DFT results

## monoclinic Li₄YNbO₆ [C2, monoclinic]
GGA-PBEsol results
calculated Eg^dir: 3.478 eV

## rhombohedral NaAgTa₂O₆ [R3, rhombohedral], under 2 GPa
mBJ results
calculated Eg^dir: 2.456 eV

## Li2HfWO6 [R3]
mBJ results
calculated Eg^dir: 4.074 eV

## TiO₂-II, under uniaxial strain of -3% in the [010] direction
LDA results
calculated Eg^dir: 2.448 eV
experimental value: unstrained TiO2 (anatase, I41/amd): smallest direct gap 3.5 eV

## normal spinel Mg2SnO4 [Fd-3m]
PBE0 results
calculated Eg^dir: 4.241 eV

## orthorhombic AlCl₂ [Pnna, orthorhombic]
PW91 results
calculated Eg^dir: 3.432 eV

## trigonal ScIn₂GaN₄ [P3m1, trigonal], under 5 GPa
GW (G0W0 from PBE) results
calculated Eg^dir: 1.562 eV

## SnGeSe₂, freestanding sheet, +1.5% in-plane biaxial strain
r²SCAN+rVV10 results
calculated Eg^dir: 1.538 eV

## AgAsO3 [R3m]
GW (G0W0 from PBE) results
calculated Eg^dir: 1.810 eV

## tetragonal ZrMoO₅ [I4mm, tetragonal], under 8 GPa
LDA results
calculated Eg^dir: 0.816 eV

## trigonal Al₂PAs [P3m1, trigonal], +3% biaxial strain in (0001), no Poisson relaxation
GW (G0W0 from PBE) results
calculated Eg^dir: 2.128 eV

## AlBNP [P-6m2]
PBEsol0 results
calculated Eg^dir: 1.346 eV

## rhombohedral Al₂AsSb [R3m, rhombohedral]
GW (G0W0 from PBE) results
calculated Eg^dir: 1.389 eV

## monoclinic LiNbO₃ [P2₁/c, monoclinic], under uniaxial strain of -0.75% in the [100] direction
HSE results
calculated Eg^dir: 4.952 eV
experimental value: unstrained LiNbO3 (R3c): smallest direct gap 4.12 eV (optical absorption)

## h-BN [P63/mmc], +1.12% shear strain between [1-100] and [11-20]
GLLB-SC results
calculated Eg^dir: 6.368 eV
experimental value: BN (hexagonal (layered), P63/mmc): smallest direct gap 6.42 eV (film, 300 K, photocurrent excitation spectroscopy)

## TiSn2Se6, sheet, +1.5% uniaxial strain along a shortest lattice vector
HSE results
calculated Eg^dir: 1.323 eV

## orthorhombic Si₂N₂O [Cmc2₁, orthorhombic], (100) plane strained biaxially by +2%
GGA-PBEsol results
calculated Eg^dir: 4.711 eV

## Sr2ZnN2 [I4/mmm], -2% biaxial strain in the (100) plane
HSE06@PBE results
calculated Eg^dir: 1.795 eV

## rutile SnO2 [P42/mnm]
HSE06@PBE results
calculated Eg^dir: 2.723 eV
experimental value: band gap 3.5 eV (rutile)

## AlN
PBE+D3(BJ) results
calculated Eg^dir: 4.368 eV
experimental value: band gap 6.1 eV (wurtzite, 0 K)

## rhombohedral La₅YO₉ [R3, rhombohedral], (0001) plane strained biaxially by +3.6%
r²SCAN results
calculated Eg^dir: 4.156 eV

## monoclinic CuAlCl₂Br₂ [Cm, monoclinic], under uniaxial strain of -1% in the [010] direction
PBE+D3(BJ) results
calculated Eg^dir: 1.619 eV
experimental value: unstrained CuAlCl2Br2 (alloy, P-42c): optical gap 4.39 eV (diffuse reflectance onset)

## karrooite (MgTi₂O₅) [Cmcm, orthorhombic]
SCAN results
calculated Eg^dir: 3.312 eV
experimental value: band gap 3.4 eV (pseudobrookite)

## orthorhombic ZnSiN₂ [Pna2₁, orthorhombic], in the unit cell of ZnGeN₂
HSE06@PBE results
calculated Eg^dir: 4.040 eV

## orthorhombic Sb₂Te₃ [Pnma, orthorhombic], (100) plane strained biaxially by +2%
r²SCAN0 results
calculated Eg^dir: 1.564 eV

## trigonal Ca₃SiSe [P3m1, trigonal]
LDA results
calculated Eg^dir: 0.668 eV

## SnPb3O4 [I4mm], -2.4% biaxial strain in the (001) plane
HSE results
calculated Eg^dir: 2.655 eV

## MgZnAl4O8 [F-43m], at 5 GPa
HSE06@PBE results
calculated Eg^dir: 6.380 eV

## LiInO2 [I41/amd]
HSE06@PBE results
calculated Eg^dir: 4.056 eV

## Sc6InN7 [Immm], +4.5% shear strain between [100] and [001]
LDA results
calculated Eg^dir: 0.368 eV

## monoclinic YSc₂In₃N₆ [C2/m, monoclinic], under uniaxial strain of +1.6% in the [010] direction
GGA-PBEsol results
remark: doubtful: the gap is so narrow that the bands may be crossed or inverted
calculated Eg^dir: 0.404 eV

## Sc2InN3 [P-3m1]
GGA-PBE results
calculated Eg^dir: 2.103 eV